Computed values

Within DFT (r2SCAN), CdAl4O7 [C2/c] is found to have a static ε$_{r}$ of 9.

monoclinic Sr$_{2}$Ag(PO$_{4}$)$_{2}$ [C2/m, No. 12] was studied in r²SCAN and HSE06, where its static ε$_{r}$ equals 8.

orthorhombic RbCaBr$_{3}$ [Pnma, No. 62] was studied in r²SCAN and r²SCAN+rVV10, where its static ε$_{r}$ equals 6.

CdAl4As4Se [R3m] was studied in DFT (r2SCAN), where its static ε$_{r}$ equals 10.

Ho2CuGe4O12 [P-1] was studied in r²SCAN and HSE06, where its static ε$_{r}$ equals 8.

Within DFT (r2SCAN), LiPN2 [I-42d] is found to have a static ε$_{r}$ of 9.

trigonal GaSiAsSe [P3m1, No. 156] was studied in r²SCAN and r²SCAN+rVV10, where its static ε$_{r}$ equals 10.

Within DFT (r2SCAN), triclinic HfTiO$_{4}$ [P$\bar{1}$, No. 2] is found to have a static ε$_{r}$ of 24. In the lab, HfTiO4 (alloy, Pbcn) shows a static permittivity of 33 (293 K, dielectric measurement at 1 kHz).

Within r²SCAN and r²SCAN+rVV10, orthorhombic PbS [Pnma, No. 62] is found to have a static ε$_{r}$ of 49. In experiments on PbS (phase not stated), the static permittivity is 175 (298 K, from measured phonon frequencies via Lyddane-Sachs-Teller relation).

Within r²SCAN and r²SCAN+rVV10, rhombohedral SiP$_{2}$S$_{6}$ [R3, No. 146] is found to have a static ε$_{r}$ of 10.

Within r²SCAN and r²SCAN+rVV10, monoclinic C$_{4}$H$_{5}$LiO$_{2}$ [C2/c, No. 15] is found to have a static ε$_{r}$ of 4.

Within r²SCAN and r²SCAN+rVV10, Cu2MoTe4 [I-42m] is found to have a static ε$_{r}$ of 13.

Within r²SCAN+U and HSE06, triclinic Pb$_{3}$Fe$_{2}$F$_{12}$ [P$\bar{1}$, No. 2] is found to have a static ε$_{r}$ of 22.

rhombohedral Cs$_{2}$KAl$_{3}$F$_{12}$ [R$\bar{3}$m, No. 166] was studied in DFT (r2SCAN), where its static ε$_{r}$ equals 7.

Within DFT (r2SCAN), monoclinic Ba$_{2}$SnF$_{8}$ [C2/m, No. 12] is found to have a static ε$_{r}$ of 6.

Within r²SCAN and r²SCAN+rVV10, monoclinic Ag$_{2}$Al$_{2}$Te$_{3}$Se [C2, No. 5] is found to have a static ε$_{r}$ of 9.

monoclinic Cu$_{4}$PtO$_{5}$ [P2/m, No. 10] was studied in r²SCAN and HSE06, where its static ε$_{r}$ equals 8.

triclinic Cu$_{2}$Mg(PO$_{4}$)$_{2}$ [P1, No. 1] was studied in r²SCAN and HSE06, where its static ε$_{r}$ equals 7.

Within DFT (r2SCAN), delafossite PrCuO$_{2}$ is found to have a static ε$_{r}$ of 12.

Ba3In2WO9 [Immm] was studied in DFT (r2SCAN), where its static ε$_{r}$ equals 31.

AuScSnS3 [Pnma] was studied in DFT (r2SCAN), where its static ε$_{r}$ equals 25.

Within r²SCAN+U and HSE06, LiFe(PO4)(OH) [P-1] is found to have a static ε$_{r}$ of 10.

Within DFT (r2SCAN), rhombohedral Y$_{3}$RhO$_{6}$ [R$\bar{3}$, No. 148] is found to have a static ε$_{r}$ of 12.

trigonal BaGaSb [P3m1, No. 156] was studied in r²SCAN and r²SCAN+rVV10, where its static ε$_{r}$ equals 26.

Within r²SCAN and r²SCAN+rVV10, tetragonal AgGaSe$_{2}$ [P$\bar{4}$m2, No. 115] is found to have a static ε$_{r}$ of 11. In the lab, AgGaSe2 (I-42d) shows a static permittivity of 9.05 (in the basal plane, 300 K, infrared).

monoclinic Na$_{2}$B$_{2}$Se$_{7}$ [C2/c, No. 15] was studied in DFT (r2SCAN), where its static ε$_{r}$ equals 12.

Within DFT (r2SCAN), Sr$_{4}$Al$_{6}$O$_{12}$Te sodalite is found to have a static ε$_{r}$ of 9.

orthorhombic Ba₄PdTaO₈ [Cmmm] was studied in r²SCAN and HSE06, where its static ε$_{r}$ equals 19.

Within DFT (r2SCAN), Ba3In2O6 [I4/mmm] is found to have a static ε$_{r}$ of 22.

cubic In$_{4}$GeS$_{4}$ [Pa$\bar{3}$, No. 205] was studied in DFT (r2SCAN), where its static ε$_{r}$ equals 12.

monoclinic Y$_{4}$MgS$_{7}$ [Cm, No. 8] was studied in DFT (r2SCAN), where its static ε$_{r}$ equals 27.

CdZn4Se5 [R3m] was studied in DFT (r2SCAN), where its static ε$_{r}$ equals 10.